Computed values

ordered AlP0.5As0.5 in P3m1, #156, (0001) in-plane biaxial strain of +2.4% / PBE / length of lattice vector a: 4.059 Å / c: 6.445 Å / density: 2.888 g/cm3 / ⟨d_NN⟩: 2.434 Å / shortest Al–X distance (X in the first shell): 2.398 Å / first-shell Al bond distance (max.): 2.492 Å
delta-GaSe in P63mc / PBE+D3 / calculated direct band gap: 0.786 eV; vs experimental value: GaSe (P63mc): band gap = 3.5 eV (film, 1 layer, 77 K, scanning tunnelling spectroscopy)